Computed values

| crystal | symmetry | case | functional | atomic volume [Å^3/atom] | expt. |
|---|---|---|---|---|---|
| K10MgSc8GeS20 | P2/m, no. 10 | - | r2SCANh | 22.8 | - |
| TaSe | P21/m | - | r2SCAN+rVV10 | 20.5 | - |
| LaCmAu2 | P21/m | - | r2SCAN meta-GGA | 26.4 | - |
| CaNiMoO4(O2) | P-1, no. 2 | - | r2SCAN+U | 11.8 | - |
| MnV4Te4 | Cm, no. 8 | - | r2SCAN+rVV10 | 22.1 | - |
| K2NaFe3O6 | Cmc21, no. 36 | - | r2SCAN+U | 16.1 | - |
| LiSrCuO2 | P-1, no. 2 | - | r2SCAN meta-GGA | 13.6 | - |
| WOI2 | P-1, no. 2 | - | r2SCAN+rVV10 | 29.0 | - |
| Ni3BiN | P63/mmc, no. 194 | - | r2SCAN+rVV10 | 12.9 | - |
| PbW2O6 | C2/c, no. 15 | no spin | r2SCAN meta-GGA | 12.9 | - |
| BiSc2AlTe5 | P3m1, no. 156 | - | r2SCAN+rVV10 | 31.4 | - |
| CoAlCrBSe6 | P3, no. 143 | - | r2SCAN+rVV10 | 20.2 | - |
| Nb2MnB2 | P4/mbm, no. 127 | - | DFT (PBEsol) | 11.0 | - |
| Sr2YSnN3 | C2/m, no. 12 | - | r2SCAN meta-GGA | 19.0 | - |
| CaFeO2 | R-3m | - | r2SCAN+U | 11.7 | CaFeO2 (P4/mmm): volume = 12.69 Å³/atom (diffraction) |
| ZnGaPO | Pca21, no. 29 | - | r2SCAN+rVV10 | 16.9 | - |